Simulation summary

r2SCAN run on RuWN (space group P2/m, #10) finished: formation energy from the elements = -0.01 eV atom⁻¹
PET-MAD-S 1.6 (machine-learned potential) run on TaMoC2 (space group P-6) finished: cell volume per atom = 11.5 Å³ per atom
HSE06 run on CrB-type yttrium monosilicide finished: electronic DOS in a window of about ±0.2 eV centered on the Fermi energy = 0.402 states/eV per atom, avg. Fermi velocity vF = 5.537 10⁵ m/s
MACE-MPA-0 (machine-learned potential) run on Al2ZnCu4Zr (space group P4/mmm, #123) finished: B0 = 126 GPa
HSE06 run on NaIrTe2 (space group P63/mmc), +0.75% biaxial strain in the (0001) plane finished: lattice strain Δd/d0 of the (0001) planes = -0.655 %
PBEsol run on InCu2 (space group C2/c, #15), biaxial ε∥ = +2.4%, (010) plane finished: lowest zone-center optical phonon frequency (negative if imaginary) = 36.92 cm⁻¹
r2SCAN+rVV10 run on ZnSiSO2 (space group Pmc21), at 4 GPa finished: a-axis length = 3.303 Å, unit-cell parameter b = 5.816 Å, lattice parameter c = 6.031 Å, calculated density = 4.516 g/cc, average nearest-neighbor distance ⟨dNN⟩ = 1.884 Å, mean distance d_avg of the 4 nearest atoms from the Zn site = 2.188 Å
PBEsol run on Zn2Ag2MgSr (space group P-3m1, #164) finished: cell volume per atom = 21.0 Å³ per atom
BEEF-vdW run on ZnMgSeTe (space group R3m, #160) finished: cell volume per atom = 28.9 Å³ per atom
MVS run on indium monotelluride (InTe) (space group R3m, #160) finished: computed smallest valence-to-conduction band gap at the same k-point = 1.782 eV; vs experiment: InTe (I4/mcm): band gap 0.22 eV (polycrystal, optical absorption)
ωB97X run on Ba5AsP7 (space group Cm, #8) finished: computed smallest valence-to-conduction band gap at the same k-point = 5.910 eV
r2SCAN run on Zn2CdMgO4 (space group I-42m, #121) finished: calculated density = 5.357 g/cc, average nearest-neighbor distance ⟨dNN⟩ = 1.995 Å, a-axis length = 4.725 Å, lattice parameter c = 9.202 Å, mean distance d_avg of the 4 nearest atoms from the Cd site = 2.192 Å
HSE06 run on SrMn2Sn2 (space group I4/mmm) (remark: doubtful: the cell is unstable against strain in DFT) finished: B0 = 48 GPa
PBEsol run on Y2Sr2O5 (space group C2/m, #12) finished: lowest zone-center optical phonon frequency (negative if imaginary) = 104.8 cm⁻¹, ε∞ (isotropic average) = 3.957, long-wavelength refractive index n∞ averaged over polarisation directions = 1.989
LDA run on half-Heusler CoMnTe, -1.5% strain applied along the [111] axis finished: net magnetic moment μ = 1.33 μ_B/atom
r2SCAN+rVV10 run on η-Mn3N2 (space group I4/mmm), -2.4% uniaxial strain along [001], other dimensions held finished: net magnetic moment μ = 0.00 μ_B/atom
LDA+U run on V4SnC2Se (space group P-6m2) finished: electronic DOS in a window of about ±0.2 eV centered on the Fermi energy = 0.688 states/eV per atom
r2SCAN run on Ni2Co4Li3Ge3 (space group Imm2, #44) finished: calculated density = 7.632 g/cc, average nearest-neighbor distance ⟨dNN⟩ = 2.391 Å, a-axis length = 3.927 Å, unit-cell parameter b = 11.78 Å, lattice parameter c = 5.568 Å, mean nearest-neighbour (NN) distance of cobalt for a coordination number of 8 = 2.403 Å
r2SCAN run on Nb2TaC3 (space group P-62c, #190) (remark: doubtful: the cell and its end members may not have kept one structure) finished: formation energy referenced to the P-62m phases of TaC and NbC = -16.36 meV atom⁻¹
PBEsol run on Ga3AlP3Sb (space group R3m) (remark: doubtful: the gap is so narrow that the bands may be crossed or inverted) finished: computed smallest valence-to-conduction band gap at the same k-point = 0.022 eV
rMS-RPBEl run on W3Nb3Ge2Si (space group P-62m, #189) finished: cell volume per atom = 15.7 Å³ per atom
HISS run on A15 V3As (space group Pm-3n) (remark: without LO-TO splitting) finished: top zone-centre optical mode = 314 cm⁻¹
PBEsol run on Pb2MgSSe2 (space group P-3m1, #164) finished: formation energy from the elements = -0.76 eV atom⁻¹
LDA run on aluminum diboride (AlB2) (space group P6/mmm, #191), +1.2% strain applied along the [11-20] axis (remark: without LO-TO splitting) finished: top zone-centre optical mode = 994 cm⁻¹; vs experiment: unstrained AlB2 (hexagonal AlB2-type, P6/mmm): highest zone-centre phonon 980 cm⁻¹ (Raman scattering)
r2SCAN+D3(BJ) run on carbon dioxide (CO2) (space group R-3m, #166), at 1.5 GPa finished: cell volume per atom = 12.5 Å³ per atom; vs experiment: CO2 (Pa-3) at ambient pressure: volume 14.82 Å³/atom (150 K, diffraction)
MACE-MPA-0 (machine-learned potential) run on V7Ge (space group Pm-3, #200) finished: formation energy from the elements = -0.16 eV atom⁻¹
HSE06 run on Al2CuNaSe4 (space group I-4, #82) finished: cell volume per atom = 24.2 Å³ per atom
r2SCAN+D3(BJ)-ATM+SOC run on GaNb2Ti (space group P42/mmc, #131) finished: formation energy from the elements = -0.27 eV atom⁻¹
rVV10 run on TaTi2Fe3Co3Si3 (space group Imm2) (remark: doubtful: it includes the strain energy of another functional's geometry) finished: formation energy referenced to the F-43m phases of TiFeCoSi and TaFeCoSi = 3.247 meV atom⁻¹
r2SCAN run on AlHfTi6 (space group P-6m2, #187) finished: formation energy from the elements = -0.07 eV atom⁻¹
HSE06 run on Ag2Rh (space group I4/mmm, #139) (remark: without LO-TO splitting) finished: top zone-centre optical mode = 170 cm⁻¹
SevenNet-0 (machine-learned potential) run on Cd2YSbO6 (space group R3, #146) finished: B0 = 144 GPa